We ran WC on an arsenic atom occupying a nitrogen lattice site (As_{N}) (next to 2 P) in wurtzite-derived Mg₂N₃P (1 in every 18 substituted) and found that its calculated largest Eg near the Fermi energy is 2.560 eV and its calculated E_gap (HOMO-LUMO) is 2.560 eV. As measured, undoped Mg2N3P (Cmc21) has a band gap of 5.3 eV (powder, N K-edge X-ray emission and absorption spectroscopy). When Ti substituting for Ge (6-fold site) in γ-Ge3N4 in Fd-3m (1 in 24) is calculated with HSE06 hybrid DFT, the calculated largest Eg near the Fermi energy is 3.069 eV and the calculated E_gap (HOMO-LUMO) is 3.069 eV. We ran B1WC on the neutral barium self-interstitial (Baᵢ) in BaFeIO₆ in P312, #149 (27-atom simulation cell) (remark: not the ground state; doubtful) and found that its calculated largest Eg near the Fermi energy is 0.609 eV. We ran DD-RSH-CAM on a cesium atom occupying a barium lattice site (Cs_{Ba}) (6-fold site) in monoclinic barium orthotitanate (1 in every 8 substituted) (remark: doubtful) and found that its calculated largest Eg near the Fermi energy is 3.943 eV. We ran HSE06 hybrid DFT on a thallium atom occupying an indium lattice site (Tl_{In}) in roquesite (copper indium sulfide) (6.25% Tl doping) and found that its calculated largest Eg near the Fermi energy is 1.205 eV and its calculated E_gap (HOMO-LUMO) is 1.205 eV. Measurements on undoped CuInS2 (chalcopyrite, I-42d) find a band gap of 1.43 eV. When Al substituting for Se in AgSe2NbO7 in Cmcm (1 in 8) is calculated with HSE06+D3(BJ), the calculated largest Eg near the Fermi energy is 1.595 eV, the calculated E_gap (HOMO-LUMO) is 1.366 eV, the cell spin magnetic moment is 1 Bohr magnetons and the largest on-site spin moment is 0.519 Bohr magnetons. Measurements on undoped AgSe2NbO7 (Cmcm) find a band gap of 3.12 eV (powder, 295 K, diffuse reflectance). We ran DFT (PBEsol) on ordered CdSe₀.₁₂₅Te₀.₈₇₅ in Fmm2, #42 and found that its calculated largest Eg near the Fermi energy is 0.580 eV and its calculated E_gap (HOMO-LUMO) is 0.580 eV. We ran r2SCAN+D3(BJ) on a selenium atom occupying an iodine lattice site (Se_{I}) in antimony sulfide iodide in C2/m, #12 (1 in every 12 substituted) and found that its calculated largest Eg near the Fermi energy is 1.626 eV and its calculated E_gap (HOMO-LUMO) is 0.000 eV. As measured, undoped SbSI (phase not stated) has a band gap of 1.8 eV (indirect, microrods). We ran r2SCAN meta-GGA on MgSe in Pmmn and found that its calculated largest Eg near the Fermi energy is 3.272 eV and its calculated E_gap (HOMO-LUMO) is 3.272 eV. Measurements on MgSe (zinc blende, F-43m) find a band gap of 4.05 eV (300 K). When cinnabar-type cadmium telluride in P3₁21, #152 is calculated with OFR2, the calculated largest Eg near the Fermi energy is 0.416 eV and the calculated E_gap (HOMO-LUMO) is 0.416 eV. In the lab, CdTe (phase not stated) shows a band gap of 1.5 eV (rounded value). When the neutral silicon vacancy (V_{Si}) (site 2 of 5) in GeSi₅ in P6̄m2, #187 (48-atom simulation cell) is calculated with DD-RSH-CAM, the calculated largest Eg near the Fermi energy is 0.348 eV and the calculated E_gap (HOMO-LUMO) is 0.348 eV. When Ba₂LaO₆Ta in R3̄, #148 is calculated with DD-r2SCANH, the calculated largest Eg near the Fermi energy is 5.911 eV and the calculated E_gap (HOMO-LUMO) is 5.911 eV. We ran HSE06 hybrid DFT on Ti2N2O in P1 and found that its calculated largest Eg near the Fermi energy is 2.237 eV and its calculated E_gap (HOMO-LUMO) is 2.237 eV. We ran HSE06 hybrid DFT on the neutral vanadium self-interstitial in F₆NaSrV in P312, #149 (27-atom simulation cell) and found that its calculated largest Eg near the Fermi energy is 2.678 eV, its calculated E_gap (HOMO-LUMO) is 0.000 eV, its cell spin magnetic moment is 11 Bohr magnetons and its largest on-site spin moment is 2.459 Bohr magnetons. We ran HSE12 on an aluminum atom occupying a gallium lattice site (Al_{Ga}) (site 1 of 4) in ordered GaP₀.₇₅As₀.₂₅ in Pm, #6 (1 in every 16 substituted) and found that its calculated largest Eg near the Fermi energy is 1.400 eV and its calculated E_gap (HOMO-LUMO) is 1.400 eV. As measured, GaP0.75As0.25 (alloy, F-43m) has a band gap of 2.12 eV (300 K, indirect, single-crystal epitaxial film, optical measurement). When P substituting for Mo in scheelite-type BaMoO4 in I41/a (1 in 4) is calculated with HSE06 hybrid DFT, the calculated largest Eg near the Fermi energy is 3.881 eV, the calculated E_gap (HOMO-LUMO) is 1.124 eV, the cell spin magnetic moment is 1 Bohr magnetons and the largest on-site spin moment is 0.198 Bohr magnetons. In the lab, BaMoO4 (I41/a) shows an optical gap of 4.43 eV (at an unstated temperature, by optical absorption, on a single crystal). When an aluminum atom occupying an indium lattice site (Al_{In}) (site 3 of 3) in In₃N₇Sc₄ in Imm2, #44 (1 in every 6 substituted) is calculated with HSE06 hybrid DFT, the calculated largest Eg near the Fermi energy is 2.224 eV and the calculated E_gap (HOMO-LUMO) is 2.224 eV. When orthorhombic indium monosulfide is calculated with HSE06 hybrid DFT (remark: doubtful: it relaxed to a cell whose proportions differ from the given one's by over 8%), the calculated largest Eg near the Fermi energy is 2.560 eV and the calculated E_gap (HOMO-LUMO) is 2.560 eV. Measurements on it find a band gap of 1.9 eV (orthorhombic). When neutral aluminum on the antimony site (Al_{Sb}) (next to 4 Al) in Al₄Ga₂P₃Sb₃ in Pm, #6 (48-atom simulation cell) is calculated with HSE06 hybrid DFT, the calculated largest Eg near the Fermi energy is 0.258 eV and the calculated E_gap (HOMO-LUMO) is 0.000 eV. We ran mBEEF on neutral phosphorus on the sodium site (P_{Na}) in Na₂PS₄Tl in I4̄2m, #121 (32-atom simulation cell) and found that its calculated largest Eg near the Fermi energy is 1.877 eV and its calculated E_gap (HOMO-LUMO) is 1.877 eV. When an aluminum atom occupying an indium lattice site (Al_{In}) (site 1 of 2) in Br₃CsIn in R3̄, #148 (1 in every 6 substituted) is calculated with r2SCAN+D3(BJ)-ATM, the calculated largest Eg near the Fermi energy is 1.214 eV and the calculated E_gap (HOMO-LUMO) is 1.214 eV. We ran MVS on geikielite (magnesium metatitanate) and found that its calculated largest Eg near the Fermi energy is 4.183 eV and its calculated E_gap (HOMO-LUMO) is 4.183 eV. As measured, it has a band gap of 3.7 eV (geikielite). We ran HSE06 hybrid DFT on the neutral tellurium vacancy (V_{Te}) in MgSiTe₄Tl₂ in I4̄2m, #121 (32-atom simulation cell) and found that its calculated largest Eg near the Fermi energy is 0.892 eV and its calculated E_gap (HOMO-LUMO) is 0.892 eV. We ran HSE06+D3(BJ) on a beryllium atom occupying a gallium lattice site (Be_{Ga}) in 2H β-gallium(II) selenide (25% Be doping) and found that its calculated largest Eg near the Fermi energy is 0.531 eV and its calculated E_gap (HOMO-LUMO) is 0.000 eV. In experiments on undoped GaSe (hexagonal, P63/mmc), the band gap is 2.09 eV.